When BaMg2Sb2 [P-3m1] (under 4.5 GPa) is calculated with HSE06@PBE, the computed E_g (direct) is 2.106 eV.
When w-boron nitride is calculated with DFT (PBE), the computed E_g (direct) is 8.304 eV. As measured, BN (hexagonal (layered), P63/mmc) has a smallest direct gap of 6.42 eV (film, 300 K, photocurrent excitation spectroscopy).
We ran DFT (PBEsol) on wurtzite zinc telluride [P6_3mc] (under 3 GPa) and found that its computed E_g (direct) is 1.524 eV. In experiments on ZnTe (P63mc), the band gap is 2.3 eV (nanostructure, micro-photoluminescence of single nanowires at room temperature).
When hexagonal cadmium sulfide is calculated with HSE06@PBE, the computed E_g (direct) is 2.125 eV. Experimentally, it has a band gap of 2.4 eV (greenockite).
When antifluorite rubidium telluride [Fm-3m] (uniaxial strain ε = -1% along [001]) is calculated with DFT (PBE), the computed E_g (direct) is 2.112 eV.
When cassiterite (tin dioxide) is calculated with PBE0@PBE, the computed E_g (direct) is 3.435 eV. When SnO2 (P42/mnm) is measured, the band gap is 3.7 eV (n-type).
When zinc-blende BP [F-43m] (+1.5% biaxial strain in the (110) plane) is calculated with GW (G0W0@PBE), the computed E_g (direct) is 4.009 eV. When BP (F-43m) is measured, the smallest direct gap is 4.25 eV (film, photo- and electroreflectance).
We ran DFT (PBE) on frankdicksonite (barium fluoride) (under 5 GPa) and found that its computed E_g (direct) is 7.008 eV. Experiment gives BaF2 (Fm-3m) at ambient pressure a smallest direct gap of 11.0 eV (far-UV reflectance).
When zinc-blende ZnSe (uniaxial strain ε = +2% along [001]) is calculated with GW (G0W0@PBE), the computed E_g (direct) is 2.297 eV. Experimentally, unstrained ZnSe (F-43m) has a band gap of 2.82 eV.
When cubic lithium antimonide (uniaxial strain ε = -1% along [111]) is calculated with HSE06@PBE, the computed E_g (direct) is 3.055 eV. Experimentally, Li3Sb (Fm-3m) has a smallest direct gap of 3.1 eV (film, optical).
When Sr2NH (strontium nitride hydride) [R-3m] (uniaxial strain ε = +2.4% along [11-20]) is calculated with HSE06+D3(BJ), the computed E_g (direct) is 2.740 eV.
When 2H-SiC [P63mc] is calculated with r2SCAN meta-GGA, the computed E_g (direct) is 4.486 eV. As measured, SiC (3C, F-43m) has a smallest direct gap of 6.0 eV (298 K).
When lime (calcium oxide) (under 10 GPa) is calculated with GW (G0W0@PBE), the computed E_g (direct) is 6.307 eV. When CaO (Fm-3m) at ambient pressure is measured, the smallest direct gap is 7.08 eV (assigned to Γ though others put the least direct gap at X, at an unstated temperature).
We ran GW (G0W0@PBE) on AlBNP [P3m1] (+1% uniaxial strain along [11-20]) and found that its computed E_g (direct) is 2.294 eV.
We ran GW (G0W0@PBE) on zinc-blende InP [F-43m] (-1.2% uniaxial strain along [111]) and found that its computed E_g (direct) is 1.139 eV. In experiments on unstrained InP (F-43m), the band gap is 1.41 eV (direct).
When antiperovskite Rb3AuO [Pm-3m] is calculated with DFT (PBE), the computed E_g (direct) is 0.249 eV.
When rock-salt cesium fluoride [Fm-3m] (under 1 GPa) is calculated with TASK, the computed E_g (direct) is 7.936 eV.
We ran SCAN on GaIn2N3 [P-3m1] and found that its computed E_g (direct) is 1.034 eV.
We ran RPBE on YPS4 (yttrium thiophosphate) [I-4] and found that its computed E_g (direct) is 2.229 eV.
When In2PAs [P-4m2] is calculated with r2SCAN meta-GGA, the computed E_g (direct) is 0.583 eV.
We ran r2SCAN meta-GGA on rock-salt lithium chloride (under 2 GPa) and found that its computed E_g (direct) is 7.671 eV. Experiment gives LiCl (rock salt, Fm-3m) at ambient pressure a band gap of 9.4 eV (mostly low-temperature values).
When Ba2N2Zn [I4/mmm] is calculated with HSE06@PBE, the computed E_g (direct) is 1.401 eV.
We ran HSE06@PBE on SiSn [P-6m2] and found that its computed E_g (direct) is 0.613 eV.
We ran PBEsol+SOC on half-Heusler NiSbY (under 1 GPa) and found that its computed E_g (direct) is 1.203 eV.
We ran HSE06@PBE on InAlN2 [P3m1] (-3.6% biaxial strain in the (10-10) plane, other dimensions held) and found that its computed E_g (direct) is 2.318 eV. As measured, Al0.5In0.5N (alloy, wurtzite, P63mc) has an optical gap of 2.56 eV (film, sputtered on sapphire, degenerate n-type 10^20-10^21 cm-3, Burstein-Moss shifted).
When CuAu-ordered AsGa2P is calculated with MS2, the computed E_g (direct) is 1.484 eV. When GaP0.5As0.5 (alloy, F-43m) is measured, the smallest direct gap is 2.04 eV (polycrystal, 1e+17 carriers per cm³, 300 K, electroreflectance).
When 2H-SnS2 [P-3m1] is calculated with GW (G0W0@PBE), the computed E_g (direct) is 2.471 eV. Experimentally, SnS2 (P-3m1) has a smallest direct gap of 2.88 eV (CdI2 type (C6), direct transition, optical absorption).
We ran DFT-LDA on wurtzite zinc oxide and found that its computed E_g (direct) is 0.731 eV. As measured, ZnO (P63mc) has a band gap of 3.37 eV (powder, 10 K, photoluminescence).
When AlBN2 [R3m] ((0001)-plane biaxial strain: +3%, cell clamped out of plane) is calculated with MS2, the computed E_g (direct) is 4.275 eV.
When NaCl-type calcium telluride (under 1 GPa) is calculated with HSE06@PBE, the computed E_g (direct) is 3.520 eV.
When As2CaMg2 [P-3m1] (biaxial ε_∥ = +0.75%, (0001) plane) is calculated with GW (G0W0@PBE), the computed E_g (direct) is 2.349 eV.
When zinc-blende ZnS is calculated with HSE06 hybrid DFT, the computed E_g (direct) is 3.494 eV. As measured, it has a band gap of 3.67 eV (zinc-blende, 298 K, direct, optical absorption).